DFT results

Task: estimate the GGA-PBEsol result for Mg2SSe (P4/mmm) (+0.75% axial strain in the [110] direction) (remark: without LO-TO splitting).
Answer: top zone-centre optical mode 268 1/cm

Task: estimate the MACE-MPA-0 (machine-learned potential) result for Ti2HfC3 (I4/mmm).
Answer: frequency of the lowest Γ-point optical mode (negative values denote imaginary frequencies) 172.3 1/cm

Task: estimate the r²SCAN result for GaSc5N6 (Amm2).
Answer: average electron effective mass 0.52 m₀

Task: estimate the PBE+D3(BJ) result for Ga3B3N5As (P3m1) (-0.8% biaxial strain parallel to (0001)).
Answer: strain-induced change in total energy 1.880 meV/atom and mean in-plane stress (negative in compression) -3.635 GPa

Task: estimate the LAK result for awaruite (Ni3Fe) (+1% biaxial strain parallel to (001)).
Answer: computed energy band gap 0.00 eV

Q: What does MACE-MPA-0 (machine-learned potential) give for FeLa2BiO6 (R-3) (-1.6% uniaxial strain along [1-100])?
A: The mean atomic volume is 14.8 Å³ per atom.

Task: estimate the GGA-PBEsol result for IrCuAl6 (P-6m2) (P = 7.5 GPa).
Answer: mean atomic volume 14.5 Å³ per atom

Q: What does GGA-PBE give for Hf2GeSiO8 (I-4) (-3% biaxial strain parallel to (110))?
A: The cell parameter along the c axis is 10.24 Å, the crystal density is 8.211 g/cm3, the mean nearest-neighbor separation is 1.785 Å, the minimum first-shell coordination distance d_min of Ge is 1.775 Å, the distance from Ge to its farthest first-shell neighbor is 1.785 Å and the strain perpendicular to the (110) plane is 2.674 %.

Q: What does MACE-MPA-0 (machine-learned potential) give for CdZnSeTe (R3m) (-1.2% biaxial strain parallel to (10-10))?
A: The strain-induced change in total energy is 1.852 meV/atom and the mean in-plane stress (negative in compression) is -0.828 GPa.

Q: What does GGA-PBE give for Ba3PBi (P-6m2) (remark: doubtful: the gap is so narrow that the bands may be inverted)?
A: The directional harmonic mean hole mass ⟨1/m_h*⟩⁻¹ is 0.957 m₀.

Task: estimate the GGA-PBEsol result for TaVO5 (Pm).
Answer: mean atomic volume 12.3 Å³ per atom
Experimentally, TaVO5 (Pnma) has a volume of 16.19 Å³/atom (diffraction).

Task: estimate the AM05 result for AgIn (P-3m1) (+3% biaxial strain parallel to (0001)).
Answer: mean atomic volume 21.1 Å³ per atom